Simulation summary

SevenNet-0 (machine-learned potential) predicts that Nb2SbO7F (space group #38) has a volume of 12.7 Å³ per atom. DFT-PBEsol gives the neutral oxygen self-interstitial in Ba2NbTiO6 (space group #123) (30-atom cell) a largest shift of a host atom of 1.025 Å. DFT-PBEsol gives a free-standing 2D crystal of H2MnO2 a lattice constant a of 3.286 Å and a height between the outermost atoms of 4.059 Å. rev-vdW-DF2 predicts that a free-standing 2D crystal of SnGeBi4Te8 (space group #12) (1 layer) has an ionization potential of 5.15 eV. DFT-PBEsol gives a film with its surfaces parallel to the (001) planes of TiRuGe (about 12 Å thick (on the ordered crystal's own axes), with W for the outermost Ti) a mean distance to the nearest neighbour of 2.584 Å, a height between the outermost atoms of 9.992 Å and a distance from a replaced site to the nearest atom of the rest of the film of 2.525 Å. RPBE gives a free-standing 2D crystal of Hf4Zr2Se7S5 an ionization potential of 5.69 eV. PET-OMat-S (machine-learned potential) predicts that Pb4SnSe5 (space group #139) has a volume of 29.6 Å³ per atom. DFT (LDA) predicts that TaRu2Al (space group #123) has a density of states within about 0.2 eV of the Fermi level of 0.235 states/eV per atom and a mean Fermi velocity of 4.839 10⁵ m/s. SCAN predicts that Al2GaAs3(11-20) surface (space group #156) (8.0 Å film) has an ionization potential of 5.49 eV. DFT-r2SCAN predicts that molybdenum-site vanadium in dipotassium molybdate (space group #227) (25% V) has a lattice constant a of 9.905 Å, a mean distance from the doped site to its 4 nearest neighbours of 1.721 Å and a change in volume per atom of -0.758 %. RPBE gives yttrium niobate(001) surface (space group #13) (10.5 Å film) an ionization potential of 6.80 eV. CHGNet 0.3.0 (machine-learned potential) gives MgAl3 (space group #194) a volume of 17.8 Å³ per atom. revPBE predicts that oxygen-site fluorine (site 2 of 3) in magnesium metasilicate (space group #12) (1 in 18) (remark: doubtful: it includes the strain energy of another functional's geometry) has a substitution energy of 2.24 eV. DFT-PBE predicts that Ti substituting for Ga in Ag2InGaTe4 (space group I-4) (1 in 5) has a net spin moment of the cell of 0.989 μB and a largest spin moment on one atom of 0.870 μB. DFT-PBE gives zinc tin nitride (space group #160) a lattice constant a of 3.417 Å, a lattice constant c of 16.59 Å, a density of 6.300 g/cm³, a mean distance to the nearest neighbour of 2.060 Å and a shortest distance between two atoms of 2.031 Å. DFT (LDA) gives Nb2AsP (space group Imm2) a volume of 16.0 Å³ per atom. DFT-r2SCAN gives pyrite-type nickel disulfide a calculated band gap of 0.00 eV. As measured, it has a band gap of 0.5 eV (cubic pyrite, optical spectroscopy). PBE0@PBE gives SnGe2O6 (space group C2) a calculated band gap of 5.01 eV. PET-MAD-S 1.6 (machine-learned potential) predicts that Rb4HCl3(110) surface (space group #123) (16.2 Å film) has a surface energy of 0.13 J/m². DFT-PBEsol predicts that L12 LaPd3 has an energy of formation of -0.78 eV per atom. PET-MAD-S 1.6 (machine-learned potential) predicts that Al6P2As3Sb (space group #8) has an energy of formation of -0.55 eV per atom. DFT-PBEsol gives orthorhombic platinum silicide(100) surface (space group #62) (8.4 Å film) a mean distance to the nearest neighbour of 2.390 Å, a distance between the film's outermost nuclei of 7.336 Å and a shortest distance between two atoms of 2.352 Å. DFT-r2SCAN predicts that Pb substituting for Sc in ScInAlN3 (space group P-3m1) (1 in 8) has a lattice constant a of 3.140 Å, a lattice constant c of 15.40 Å, a mean distance from the doped site to its 6 nearest neighbours of 2.356 Å and a change in volume per atom of 1.802 %. DFT-PBEsol gives GST124(10-11) surface (space group #166) (11.0 Å film) a mean distance to the nearest neighbour of 2.824 Å, a distance between the film's outermost nuclei of 10.86 Å and a shortest distance between two atoms of 2.707 Å. DFT-PBE gives the (110) surface of TaNb3 (space group Fm-3m) (9.4 Å film) a density of states within about 0.2 eV of the Fermi level of 1.370 states/eV per atom. HSE06@PBE predicts that a free-standing 2D crystal of MoSTe (space group #8) (2 layers) (remark: doubtful) has an electron affinity of 3.21 eV. DFT-PBE gives alpha-lithium aluminum oxide(11-20) surface (4.2 Å film) an electron affinity of 2.77 eV. DFT-PBEsol gives Na2Zn2CSe (space group #99) a hole mass (harmonic mean over directions) of 0.761 m_e. DFT-PBE gives CoNi2Si6(10-10) surface (space group #164) (6.6 Å film) a mean distance to the nearest neighbour of 2.301 Å, a distance between the film's outermost nuclei of 5.392 Å and a shortest distance between two atoms of 2.247 Å. DFT-r2SCAN gives Ge5STe4(010) surface (space group #8) (6.1 Å film) an electron affinity of 4.26 eV. DFT-PBEsol gives Hf2TiC3(110) surface (space group #139) (4.5 Å film) a density of states within about 0.2 eV of the Fermi level of 0.181 states/eV per atom. r2SCAN+rVV10 predicts that selenium-site antimony in Ga2SeS (space group #187) (1 in 8) (remark: doubtful) has a calculated widest gap near the Fermi level of 0.808 eV.